YbNiB4 (Pbam, No. 55) by r²SCAN → C_abs/V of a small sphere in water (400–700 nm) 17 μm²/μm³, C_abs/V of a small sphere in water (700–1350 nm) 6.5 μm²/μm³
Li3CmS3 (R-3, No. 148) by r²SCAN → density-of-states mass of conduction electrons 18 m_0, N_C (300 K) 1.9e+21 per cm³, energy of the next same-spin conduction band above the lowest conduction band 0.04 eV, effective hole mass 1.6 m_0, DOS effective mass m*_DOS (holes) 2.2 m_0, 300 K effective density of valence-band states N_V 8.2e+19 per cm³
HP-Bi2O3 (P31c) by r²SCAN → bulk modulus B_0 42 GPa; vs measured: bulk modulus 32.8 GPa (equation of state from high-pressure diffraction)
AcCmV2O8 (I-4m2) by r²SCAN → mean Bader effective charge Q_B of Ac 2.37 e, mean net atomic charge of curium from Bader analysis 2.25 e, mean Bader effective charge Q_B of V 2.26 e, mean Bader effective charge Q_B of O -1.14 e
TaFeCoGa (F-43m, No. 216) by r²SCAN → formation energy from the elements -0.26 eV/atom
Rb3NI (P-1) by HSE → largest sphere-integrated N moment magnitude 0.19 μ_B
Ra2LuPoO6 (Fm-3m, No. 225) by r²SCAN → 6d-projected local density of states at the Fermi level per eV per radium atom 0.002, 5d-projected local density of states at the Fermi level per eV per lutetium atom 0.13, 4f-projected local density of states at the Fermi level per eV per lutetium atom 0.063, 6p-projected local density of states at the Fermi level per eV per polonium atom 0.010, 2p-projected local density of states at the Fermi level per eV per oxygen atom 0.32
Rb2Sr2NpS6 (C2/m, No. 12) by r2SCAN+rVV10 → conduction-band effective mass 3.70 m_0
C9H13Cl2N3O4PtS (P-1, No. 2) by r2SCAN+rVV10 shifted to the HSE06 gap → n_∞ 1.83, ε_inf 3.35, refractive index n (λ = 589 nm) 1.91, birefringence in the long-wavelength limit 0.266, Δn(589 nm) 0.353, energy at which direct absorption first reaches 1 per micrometre 2.65 eV
BaAg(SO4)2 (C2/m, No. 12) by r²SCAN → largest on-site spin moment (sphere-integrated) 0.48 μ_B
BaCa2MgSi2O8 (P-3m1, No. 164) by r²SCAN → Si–O nearest-neighbor distance 1.61 angstrom, Mg–O nearest-neighbor distance 2.04 angstrom, Ca–O nearest-neighbor distance 2.24 angstrom, Ba–O nearest-neighbor distance 2.74 angstrom
Pd4AuAs (C2/m) by r²SCAN → bare intraband plasma frequency ħω_p 3.71 eV, lowest unscreened intraband plasma energy over electric-field directions 3.00 eV, negative of the ratio of the real to the imaginary part of the permittivity at 633 nm 0.26, percentage of solar radiation absorbed by an opaque slab 37 %, light transmittance τ_v of a 10 nm layer 24 %, spectral width of the hyperbolic regime 0.00 eV